r2SCAN+rVV10 gives Sb substituting for S (site 1 of 4) in Ga5Al3Se4S4 (P3m1) (1 in 12) (remark: doubtful: it includes the strain energy of another functional's geometry) a substitution energy of 3.15 eV. r2SCAN+D3(BJ) gives A15 tungsten an average volume per atom of 16.0 Å3/atom. When it is measured, the volume is 16.42 Å³/atom (diffraction). r2SCAN meta-GGA predicts that Zn replacing Mn (site 2 of 2) in Mn₃CuAl₄ (P4/mmm) (1 out of 12) has an electronic DOS in a window of about ±0.4 eV centered on the Fermi energy of 0.409 states/eV per atom, a spin polarization near the Fermi level of -20.88 %, a total spin moment ms of the cell of 30.18 Bohr magnetons and a largest atomic spin magnetic moment of 3.068 Bohr magnetons. rev-vdW-DF2 predicts that a neutral Ga interstitial in Mg3Y3Au2Ga (P-62m) (27-atom cell, from the pure elements) (remark: doubtful: it includes the strain energy of another functional's geometry) has a ΔEf of 1.19 eV. vdW-DF-cx gives the neutral Ni vacancy in Co₇Ni₂ (P3̄1m) (27 atoms per supercell) an electronic DOS in a window of about ±0.4 eV centered on the Fermi energy of 1.174 states/eV per atom, a spin polarization near the Fermi level of -65.49 %, a total spin moment ms of the cell of 38.01 Bohr magnetons and a largest atomic spin magnetic moment of 1.770 Bohr magnetons. r2SCAN meta-GGA predicts that the neutral N vacancy (site 8 of 8) in Y₃Sc₂In₃N₈ (Cm) (32-atom supercell, referenced to the pure elements) has a ΔEf of 2.84 eV. HSE12 predicts that the ZrMnP (010) surface (Pnma) (3.6 Å slab) (remark: doubtful: the result may owe much to the strain of another method's geometry) has a net magnetic moment μ of 0.67 μB/atom. HSE06 hybrid DFT gives the NbW₄Mo₂ (010) surface (Fmm2) (8.9 Å slab) a computed bandgap energy of 0.00 eV. DFT (PBEsol) gives Sb replacing Se in Pb₂Sn₂SeTe₃ (P1) (1 out of 4) a substitution energy of 1.20 eV. WC predicts that Au replacing Sn in calcium orthostannate (Pbam) (1 out of 4) (remark: doubtful: it includes the strain energy of another functional's geometry) has a substitution energy of 5.42 eV. DFT (PBEsol) gives a neutral Hg self-interstitial in BeCdHg₆Se₈ (P4̄2m) (32 atoms per supercell) a largest displacement of a host atom of 0.454 Å. r2SCAN meta-GGA gives Cd₃Zn₃S₂Te₃Se (Pm) an electron band mass of 0.12 m_0. r2SCAN meta-GGA predicts that Nb₂CrFe₃ (R3̄m) has an electronic DOS in a window of about ±0.4 eV centered on the Fermi energy of 1.272 states/eV per atom. r2SCAN meta-GGA gives Fe₃Ni₈ (C2/m) a shortest interatomic distance d_min of 2.459 Å. HSE06 hybrid DFT predicts that Cd replacing In in ScInN₂ (C2/c) (1 out of 8) has a computed widest band gap in the vicinity of the Fermi level of 2.543 eV and a computed E_LUMO − E_HOMO of 0.000 eV. rev-vdW-DF2 predicts that Mg2Pt4AlSi3 (P-4m2) has an electronic DOS in a window of about ±0.4 eV centered on the Fermi energy of 0.405 states/eV per atom. r2SCAN+SOC gives the (11-20) surface of Mg4RhAu2Ag (R-3m) (11.3 Å film) a vacuum work function of 4.17 eV. LDA+SOC predicts that the Mn₅Ga₆ (001) surface (Immm) (5.9 Å slab) has an electronic DOS in a window of about ±0.2 eV centered on the Fermi energy of 0.817 states/eV per atom, a largest atomic spin magnetic moment of 3.334 Bohr magnetons and a max. abs. orbital moment on a single atom of 0.022 Bohr magnetons. r2SCAN meta-GGA predicts that Mg₁₂CSe₁₁ (R3) (pair in the far arrangement) has a computed widest band gap in the vicinity of the Fermi level of 1.660 eV and a computed E_LUMO − E_HOMO of 0.000 eV. HISS predicts that the Rb₂LiCrI₆ (101̄0) surface (P3̄m1) (6.8 Å slab) has a computed bandgap energy of 2.41 eV. HISS predicts that Ni substituting for Mg in MgVO3 (Cmcm) (1 in 6) has a computed widest band gap in the vicinity of the Fermi level of 5.077 eV, a computed E_LUMO − E_HOMO of 5.077 eV, a total spin moment ms of the cell of 8 Bohr magnetons and a largest atomic spin magnetic moment of 1.751 Bohr magnetons. DFT (PBEsol) gives Bi₃Sb₃Te₈ (C2/m) an electronic DOS in a window of about ±0.4 eV centered on the Fermi energy of 0.373 states/eV per atom and a mixing enthalpy with respect to Cmmm Bi₃Te₄ and Cmmm Sb₃Te₄ of -5.784 meV per atom. vdW-DF3-opt2 predicts that ScIrCoIn (F4̄3m) has an electronic DOS in a window of about ±0.4 eV centered on the Fermi energy of 0.437 states/eV per atom. r2SCAN meta-GGA predicts that Se replacing P in Cs₃BP₂ (C2/c) (1 out of 8) has a computed widest band gap in the vicinity of the Fermi level of 1.921 eV and a computed E_LUMO − E_HOMO of 0.000 eV. DFT-LDA gives the (001) surface of NiCu2Sn4 (C2/m) (10.3 Å film) a surface energy of 0.84 J/m2. DFT (PBEsol) gives the WFe₂Ni (100) surface (I4̄m2) (7.2 Å slab) a net magnetic moment μ of 0.68 μB/atom. HSE06 hybrid DFT gives a neutral Sc-on-Zr antisite (next to 12 Zn and 4 Zr) in ScZr₃Zn₈ (P3m1) (36 atoms per supercell) an electronic DOS in a window of about ±0.4 eV centered on the Fermi energy of 0.703 states/eV per atom. HISS+SOC predicts that an isolated sheet of Hf₂ZrTaS₈ (C2/m) (1L nanosheet) has a vacuum work function of 5.24 eV. r2SCAN meta-GGA gives the neutral Cs vacancy in CsRbAg₂HfSe₄ (P2) (36-atom supercell, referenced to the pure elements) a ΔEf of 3.44 eV. DFT (PBEsol) predicts that a neutral Si vacancy (site 2 of 12) in SnGe3Si12 (P1) (48-atom cell) (remark: doubtful: the moment doesn't fit the electron count, so bands are partly filled on this k-mesh) has a total spin moment ms of the cell of 1.082 Bohr magnetons and a largest atomic spin magnetic moment of 0.081 Bohr magnetons. rVV10 predicts that an isolated sheet of ZrSnS₂Se₂ (C2/m) (3L) has a vacuum work function of 6.26 eV. PET-MAD-S 1.6+D3(BJ) (machine-learned potential) predicts that In3SeF7 (P3m1) (remark: without LO-TO splitting) has a maximum zone-center phonon frequency (no LO-TO splitting) of 464 cm⁻¹.